Calculated properties

Mo (Im-3m)
functional: OFR2
V/N: 15.5 Å³/atom
measured: volume = 15.59 Å³/atom (diffraction)

ZrHfCrSe (Amm2), 1 + 1 superlattice
functional: DFT (LDA)
density of states within about 0.4 eV of the Fermi energy: 0.795 states/eV per atom

A15 Ta3Sb
functional: WC
density of states within about 0.4 eV of the Fermi energy: 0.552 states/eV per atom

MoCoIr2 (P4/mmm, No. 123)
functional: DFT-r2SCAN
V/N: 13.5 Å³/atom

Ca4AgAuN2 (Amm2, No. 38), 1 + 1 superlattice
functional: PET-OMAD-S (machine-learned potential)
formation energy per atom: -0.76 eV per atom

ZnHgAs2P2 (R3m), 2 + 2 superlattice
functional: WC
density of states within about 0.4 eV of the Fermi energy: 0.281 states/eV per atom

Y2TaNbO8 (I-4, No. 82), 1 + 1 superlattice
functional: DFT-PBEsol
strong-absorption onset (α = 10 μm⁻¹): 4.313 eV
optical reflectivity at a wavelength of 589 nm: 16.30 %
refractive index at 589 nm: 2.354
extinction coefficient κ (λ = 589 nm): 0.000
refractive index at 193 nm: 2.687

VPd2 (Immm)
functional: DFT-PBEsol
V/N: 13.9 Å³/atom
measured: volume = 14.18 Å³/atom (diffraction)

TaWRh4Ni2 (Amm2), 3 + 3 superlattice
functional: PET-OMat-S (machine-learned potential)
V/N: 13.8 Å³/atom

Sr2AgMg (P21/m, No. 11)
functional: r2SCAN+D3(BJ)
density of states within about 0.4 eV of the Fermi energy: 0.755 states/eV per atom

CuAgIn2Te4 (Pm, No. 6), 2 + 2 superlattice
functional: DFT-r2SCAN
formation energy per atom: -0.31 eV per atom

Ag2AlInSe4 (Pm), 1 + 1 superlattice
functional: DFT-r2SCAN
average distance between In and its 4 nearest neighbours: 2.634 Å
average distance between Al and its 4 nearest neighbours: 2.443 Å

GdLuTi4Ir4 (P4/nmm), 2 + 2 superlattice
functional: MACE-MPA-0 (machine-learned potential)
V/N: 19.3 Å³/atom

Ti2ZnN (Cmcm, No. 63)
functional: PBEsol+DMFT
highest long-lived on-site d-electron moment in the paramagnetic (PM) phase: 0.172 μ_B
max. instantaneous d moment: 1.641 μ_B
quasiparticle mass enhancement: 1.201

Cs2PdBiSb (Amm2, No. 38), 1 + 1 superlattice
functional: SG4
m_e*: 0.25 m_0

KCuC2 (P4/mmm, No. 123)
functional: DFT-HSE06
directionally averaged hole effective mass (harmonic mean): 1.049 m_0